Calculated properties

diyttrium carbide (space group #166), +3% strain along [0001], no Poisson relaxation / PBE / theoretical bandgap energy 0.0 eV; vs observed: unstrained Y2C (R-3m): band gap = 0 eV (metallic, no gap)
InAgAu (space group #216) / LDA / theoretical bandgap energy 0.0 eV
NbTa₂N₃ (space group #189) / r2SCAN / mean atomic volume 11 Å^3/atom
magnesia, -1.5% isotropic strain within the (001) plane / vdW-DF-cx / ΔE vs. the undeformed cell 4.559 meV atom⁻¹ / mean biaxial stress (tension positive) -5.488 GPa
AlInP₂ (space group #115) / PBEsol / mean atomic volume 23 Å^3/atom
beta-gallium(III) oxide / MACE-MPA-0 (machine-learned potential) / mean atomic volume 11 Å^3/atom; vs observed: volume = 10.44 Å³/atom (273 K, diffraction)
VNbC (space group P3m1) / PBEsol / elastic stiffness constant C44 19.35 GPa / ħω_p,ab 2.762 eV / ρ_0λ averaged over transport directions 18.67 10⁻¹⁶ Ω m² / ρλ perpendicular to the c-axis 19.00 10⁻¹⁶ Ω m²
Mo3ZrN4 (space group P-6m2) / r2SCAN / formation energy per atom -0.6 eV/atom
half-Heusler IrTiSb (space group #216) / PBEsol / m_h* (harmonic average over directions) 0.576 m₀ / isotropic shear modulus μ (Hill approximation) 67.95 GPa / VRH Young's modulus 180.3 GPa / elastic stiffness constant C11 254.4 GPa / elastic stiffness constant C12 132.9 GPa
Ag (space group Fm-3m) / PBE+D3(BJ) / mean atomic volume 17 Å^3/atom; vs observed: volume = 16.87 Å³/atom (diffraction)
Al2TaRu3 (space group P4/mmm) / PBEsol / bulk resistivity at room temperature 9 μΩ-cm
MgAgAs-type PtLuSb / LDA / formation energy per atom -1.2 eV/atom